Q: What does PET-OMat-S (machine-learned potential) give for Ti<sub>3</sub>HfSi<sub>4</sub> (space group Pm) ((001) in-plane biaxial strain of +0.5%)?
A: The volume per atom is 16 Å3/atom.

In the lab, Ru (P63/mmc) shows a volume of 13.57 Å³/atom (diffraction).
Q: What does GGA-PBE give for Ru (space group Fm-3m)?
A: The volume per atom is 14 Å3/atom.

Q: What does PET-MAD-S 1.6 (machine-learned potential) give for SnSiO<sub>4</sub> (space group Pc)?
A: The volume per atom is 17 Å3/atom.

Experimentally, CuGaS2 (I-42d) has a volume of 18.75 Å³/atom (diffraction).
Task: estimate the GGA-PBEsol result for CuGaS2 (space group P3m1).
Answer: volume per atom 19 Å3/atom

Task: estimate the LDA result for PbGe<sub>2</sub>Se<sub>3</sub> (space group P-3m1) ((0001) in-plane biaxial strain of +1.6%).
Answer: volume per atom 23 Å3/atom

Q: What does GGA-PBEsol give for Ga<sub>5</sub>AsSb<sub>4</sub> (space group R3m)?
A: The volume per atom is 27 Å3/atom.

Experiment gives TiO2 (I41/amd) a volume of 12.01 Å³/atom (diffraction).
Q: What does PET-OMat-S+D3(BJ) (machine-learned potential) give for anatase titania?
A: The volume per atom is 11 Å3/atom.

Q: What does MACE-MPA-0 (machine-learned potential) give for Ge<sub>3</sub>Si<sub>3</sub>N<sub>8</sub> (space group C2) ((001) in-plane biaxial strain of +1.5%)?
A: The volume per atom is 11 Å3/atom.

Task: estimate the GGA-PBEsol result for AlGa<sub>2</sub>In<sub>3</sub>As<sub>6</sub> (space group C2).
Answer: volume per atom 25 Å3/atom

Q: What does GGA-PBE give for BaSrTi2O6 (space group Fm-3m)?
A: The volume per atom is 13 Å3/atom.

Measurements on GaN (P63mc) find a volume of 11.52 Å³/atom (diffraction).
Task: estimate the LDA result for GaN (gallium(III) nitride).
Answer: volume per atom 11 Å3/atom

As measured, Rh3LaB (Pm-3m) has a volume of 15.42 Å³/atom (diffraction).
Task: estimate the revPBE result for perovskite-type Rh<sub>3</sub>LaB.
Answer: volume per atom 16 Å3/atom